First-principles data

r²SCAN+rVV10 predicts that Ta7S (space group P4/nmm) (no spin) has an atomic volume of 18 Å³/atom.

DFT (PBE) gives Cs2MoO2Cl4 (space group Imm2) an atomic volume of 31 Å³/atom.

r²SCAN+U predicts that NiRuO2(OH)2 (space group Fdd2) has an atomic volume of 8 Å³/atom.

r²SCAN+rVV10 gives Mo4Te5Se3 (space group P3m1) an atomic volume of 24 Å³/atom.

r2SCAN meta-GGA gives double perovskite Ca3ReO6 an atomic volume of 13 Å³/atom.

r2SCAN meta-GGA gives LuHfTaO6 (space group Cc) an atomic volume of 12 Å³/atom.

DFT-LDA predicts that La2GaGe2 (space group Amm2) has an atomic volume of 23 Å³/atom.

r2SCAN meta-GGA gives Li5CuO4 (space group C2/m) an atomic volume of 9 Å³/atom.

r²SCAN+rVV10 gives OsOBr (space group P2/c) (nonmagnetic calculation) an atomic volume of 18 Å³/atom.

r2SCAN meta-GGA predicts that Cu2InVS4 (space group P2) has an atomic volume of 25 Å³/atom.

r²SCAN+rVV10 predicts that CsCaSbSe4 (space group P21) has an atomic volume of 33 Å³/atom.

When BaTi(BO3)2 (R-3) is measured, the volume is 11.92 Å³/atom (diffraction). r²SCAN+rVV10 predicts that dolomite-type BaTi(BO3)2 (space group R-3) has an atomic volume of 12 Å³/atom.

r²SCAN+U+rVV10 gives MnCrB2O5 (space group P-1) an atomic volume of 10 Å³/atom.

In experiments on MnCrO4 (Cmcm), the volume is 12.84 Å³/atom (298 K, diffraction). r²SCAN+U predicts that manganese chromate (MnCrO4) (space group P2_1/c) has an atomic volume of 9 Å³/atom.

When BaCrO4 (Pnma) is measured, the volume is 15.38 Å³/atom (diffraction). DFT (PBE) gives barium chromate (BaCrO4) (space group I4_1/a) an atomic volume of 16 Å³/atom.

When K2ReI6 (Pc) is measured, the volume is 38.75 Å³/atom (295 K, diffraction). r²SCAN+rVV10 predicts that potassium hexaiodorhenate (K2ReI6) (space group Fm-3m) has an atomic volume of 39 Å³/atom.

r²SCAN+rVV10 gives Rb2AuRhI6 (space group P2_1/c) an atomic volume of 36 Å³/atom.

r2SCAN meta-GGA predicts that BeCrN2 (space group P6_3mc) has an atomic volume of 8 Å³/atom.

r2SCAN meta-GGA gives Cs2LiAlF6 (space group R-3m) an atomic volume of 15 Å³/atom.

r2SCAN meta-GGA predicts that Ge3As2 (space group P-3m1) has an atomic volume of 25 Å³/atom.

r2SCAN meta-GGA predicts that Ho5O5Br3Cl2 (space group P4/n) has an atomic volume of 22 Å³/atom.

As measured, SrO2 (I4/mmm) has a volume of 13.76 Å³/atom (diffraction). r2SCAN meta-GGA predicts that strontium peroxide (SrO2) (space group I4/mmm) has an atomic volume of 14 Å³/atom.

r²SCAN+rVV10 predicts that LaTh2PS4 (space group Pna2_1) has an atomic volume of 24 Å³/atom.

r2SCAN meta-GGA gives Li3Be2F7 (space group R-3) an atomic volume of 11 Å³/atom.

When Sc5Sn3 (P63/mcm) is measured, the volume is 22.85 Å³/atom (diffraction). r2SCAN meta-GGA predicts that Sc5Sn3 (space group Pbam) has an atomic volume of 24 Å³/atom.

DFT (PBE) gives ThIrAs (space group F-43m) an atomic volume of 24 Å³/atom.

r2SCAN meta-GGA predicts that Cs3NbSn5 (space group Cmcm) has an atomic volume of 41 Å³/atom.

r2SCAN meta-GGA gives Cs2AgPtCl5 (space group P4/mmm) an atomic volume of 30 Å³/atom.

r²SCAN+U+rVV10 gives MnMoTeO6 (space group P2_12_12) an atomic volume of 13 Å³/atom.

r²SCAN+D4 predicts that SiPH6I (space group Cmc2_1) has an atomic volume of 17 Å³/atom.

DFT (PBE) gives Li2PdTl (space group F-43m) an atomic volume of 17 Å³/atom.

r2SCAN meta-GGA gives BaPd2Zn (space group R-3m) an atomic volume of 20 Å³/atom.